How well do first-principles methods describe antarcticite (CaCl2·6H2O)?

Volume
- calculated, r2SCAN+rVV10: 9.61 Å³/atom
- calculated, r2SCAN+D3: 9.67 Å³/atom
- calculated, SevenNet-l3i5 (machine-learned potential): 10.38 Å³/atom
- calculated, PBEsol: 9.651 Å³/atom
- measured: 10.12 Å³/atom (diffraction)
- measured: 10.11 Å³/atom (diffraction)

Lattice constant c
- calculated, HSE06: 4.027 Å
- calculated, r²SCAN: 3.902 Å
- calculated, PBEsol: 3.895 Å
- measured: 3.92 Å (J1_3 type)
- measured: 3.95 Å (antarcticite, single crystal)
- measured: 3.954 Å (diffraction)
- measured: 3.955 Å (antarcticite)